{"formula": "VW₂Ge₃Si₃", "sg": "Cm", "case": "-3% biaxial strain in the (001) plane", "xc": "PET-MAD-S 1.6 (machine-learned potential)", "volume [Å³ per atom]": 13.2}
{"formula": "rock-salt VN", "xc": "DFT (LDA)", "density of states within about 0.2 eV of the Fermi level [states/eV per atom]": 0.840}
{"formula": "CsPbI₃", "sg": "Pm3̄m", "case": "on the lattice of CsPbBr3", "xc": "DFT-PBEsol", "elastic constant C44 [GPa]": 3.85, "Poisson's ratio (Hill average)": 0.356}
{"formula": "Mg₄N", "sg": "Pm3̄m", "xc": "DFT (r2SCAN)", "remark": "doubtful: it includes the strain energy of another functional's geometry", "formation energy [eV per atom]": -0.26}
{"formula": "Ho2Co3GaSn4", "sg": "Cmc21", "xc": "DFT-PBE", "lattice constant a [Å]": 4.248, "lattice constant b [Å]": 25.67, "lattice constant c [Å]": 6.977}
{"formula": "MgCuSnGeO₆", "sg": "R3", "xc": "SevenNet-l3i5 (machine-learned potential)", "formation energy [eV per atom]": -1.58}
{"formula": "LiCuIn₂Te₄", "sg": "I4̄", "xc": "DFT-PBE", "hole mass (harmonic mean over directions) [m_e]": 0.212}
{"formula": "CaMn₂Sb₂", "sg": "P3̄m1", "xc": "DFT (r2SCAN)", "largest spin moment on one atom [μB]": 4.228, "lab value": "ordered moment 3.46 μB (for Mn, neutron diffraction)"}
{"formula": "TiWO₅", "sg": "Pm", "case": "on the lattice of HfWO5", "xc": "RPBE", "calculated smallest direct gap [eV]": 1.675}
{"formula": "Al₂S₃", "sg": "R3̄", "xc": "DFT-PBE", "volume [Å³ per atom]": 18.0}
{"formula": "NbMoIr₆", "sg": "P6̄m2", "xc": "SevenNet-0 (machine-learned potential)", "remark": "without LO-TO splitting", "highest zone-center phonon frequency [cm⁻¹]": 151}
{"formula": "LiNiAl₂", "sg": "Fm3̄m", "xc": "WC", "volume [Å³ per atom]": 12.5}
{"formula": "Al₄P₃As", "sg": "Amm2", "case": "-3.6% biaxial strain in the (001) plane", "xc": "PET-OMat-S (machine-learned potential)", "lowest optical phonon at the zone centre (negative if imaginary) [cm⁻¹]": 69.29}
{"formula": "K₂CaC₂O₆", "sg": "R3̄m", "case": "-0.5% biaxial strain in the (0001) plane", "xc": "PET-OMAD-S (machine-learned potential)", "volume [Å³ per atom]": 13.6, "lab value": "unstrained K2CaC2O6 (R-3m): volume 13.83 Å³/atom (diffraction)"}
{"formula": "MgGeAs₂", "sg": "Pna2₁", "xc": "DFT (r2SCAN)", "volume [Å³ per atom]": 24.7}
{"formula": "Cd4HgTe5", "sg": "Cm", "xc": "MACE-MPA-0+D3(BJ) (machine-learned potential)", "formation energy [eV per atom]": -0.30}